* zinc aluminum oxide Zn₅Al₁₈O₃₂ (Cmm2, No. 35): HSE06 magnetic moment 0.00 μB/atom
* GeSi₇ (I2₁3, No. 199): r2SCAN+rVV10 ΔEf 0.00 eV atom⁻¹
* lutetium platinum copper silicide Lu₇Pt₁₆Cu₈Si (P4/mmm, No. 123): r2SCAN theoretical density 16.08 g/cm^3, energy relative to the most stable decomposition products 62 meV/atom, cohesive energy 5.75 eV atom⁻¹, DOS at the Fermi level 0.20 per eV per atom
* barium calcium cobalt silicide BaCaCo₂Si₂ (Pmma, No. 51): r2SCAN ΔEf -0.43 eV atom⁻¹
* intermetallic TiCd₃ (0001) (P6̄m2, No. 187): r2SCAN+rVV10 surface energy σ 0.96 J m⁻²
* intermetallic MoSn₂ (P6₂22, No. 180): r2SCAN ΔEf 0.06 eV atom⁻¹
* Nb₂GeN (010) (Cmcm, No. 63): r2SCAN work function φ 4.81 eV
* vanadium oxide V₃O (P4/nmm, No. 129): r2SCAN ΔEf -1.14 eV atom⁻¹
* MnZnSb (P21/m): r2SCAN max. atomic moment 3.66 Bohr magnetons, Js 0.00 T, absolute spin polarisation at the Fermi level 0.00 %, ferromagnetic stabilization energy relative to the lowest competing magnetic order -20 meV per magnetic atom
* lutetium nickel arsenide LuNiAs (F4̄3m, No. 216): r2SCAN theoretical density 9.70 g/cm^3, energy relative to the most stable decomposition products 113 meV/atom, cohesive energy 4.97 eV atom⁻¹
* CsCl-type TlBr (Pm3̄m, No. 221): r2SCAN+rVV10 theoretical density 7.68 g/cm^3, cohesive energy 2.87 eV atom⁻¹; vs lab value: density = 7.56 g/cm³ (cubic, 298 K), cohesive energy = 111.5 kcal/mol (CsCl type)
* K2ZnTe2 (Ibam): r2SCAN theoretical density 3.71 g/cm^3, energy relative to the most stable decomposition products -51 meV/atom, cohesive energy 2.59 eV atom⁻¹
* Th4AgHg (I422): r2SCAN+rVV10 K0 77 GPa
* gallium tantalum oxide GaTaO₄ (I4₁md, No. 109): HSEsol calculated lowest direct bandgap 4.02 eV, theoretical density 8.20 g/cm^3, energy relative to the most stable decomposition products 41 meV/atom
* barium titanium oxide BaTi₂O₅ (C2, No. 5): HSE06 calculated E_gap 3.68 eV; vs lab value: band gap = 3.4 eV (single crystal, optical absorption edge)
* KNaGa₂Ti₄O₁₂ (001) (P2₁/m, No. 11): band alignment in G0W0 (on r2SCAN's bands) ionisation potential of the most stable crystal face from one-shot GW 6.15 eV, E_vac − E_CBM (G0W0, most stable face) 0.78 eV